formula & space group & system & functional & result & measured \\
\hline
knebelite (MnFeSiO₄) & - & - & r2SCAN meta-GGA & calculated least direct gap 1.08 eV & - \\
Ti₂SnO₅ & No. 12 & - & r²SCAN+rVV10 & calculated least direct gap 0.95 eV & - \\
K₄HgCdAsP & No. 160 & - & HSE06 hybrid DFT & calculated least direct gap 1.99 eV; calculated band gap with spin-orbit coupling 1.63 eV & - \\
Cu₃FeGa₄O₉ & No. 187 & - & r²SCAN+U & calculated least direct gap 0.98 eV & - \\
CuGaAs₂Se₂ & No. 8 & - & HSE06 hybrid DFT & calculated least direct gap 1.52 eV & - \\
AlN & No. 223 & - & HSE06 hybrid DFT & calculated least direct gap 3.95 eV & AlN (F-43m): smallest direct gap = 5.93 eV (film, spectroscopic ellipsometry) \\
MgTaO₃ & No. 2 & without spin polarization & r2SCAN meta-GGA & calculated least direct gap 0.79 eV & - \\
In₂Se₃ & No. 9 & - & r²SCANh & calculated least direct gap 1.61 eV; calculated band gap with spin-orbit coupling 1.57 eV; density 5.17 g/cm³; energy above competing phases -20 meV/atom & In2Se3 (P63/mmc): density = 5.67 g/cm³; In2Se3 (phase not stated): smallest direct gap = 1.42 eV (direct); In2Se3 (α): band gap = 1.2 eV \\
InGaS₃ & No. 58 & - & HSE06 hybrid DFT & calculated least direct gap 2.85 eV & InGaS3 (P61): band gap = 2.73 eV (imaging spectroscopic ellipsometry) \\
Cs₂PbZnO₄ & No. 82 & - & HSE06 hybrid DFT & calculated least direct gap 2.39 eV; calculated band gap with spin-orbit coupling 2.41 eV & - \\
Na₄Cd₂SnSiS₈ & No. 1 & - & HSE06 hybrid DFT & calculated least direct gap 3.49 eV & - \\
K₈SrCaW₄ReO₂₀(AsO₄) & No. 1 & - & HSE06 hybrid DFT & calculated least direct gap 4.32 eV; density 4.44 g/cm³; energy above competing phases 32 meV/atom & - \\
BaCdAs2 & Imm2 & - & HSEsol & calculated least direct gap 0.52 eV; calculated band gap with spin-orbit coupling 0.15 eV; density 6.26 g/cm³; energy above competing phases 44 meV/atom & - \\
K3Cu2F9 & R-3c & - & HSE06 hybrid DFT & calculated least direct gap 3.92 eV & - \\
Li2AgF6 & P42/mnm & - & PBE0 & calculated least direct gap 3.13 eV; density 3.78 g/cm³ & - \\
ZrOSe & No. 62 & - & HSE06 hybrid DFT & calculated least direct gap 2.48 eV; calculated band gap with spin-orbit coupling 2.35 eV & - \\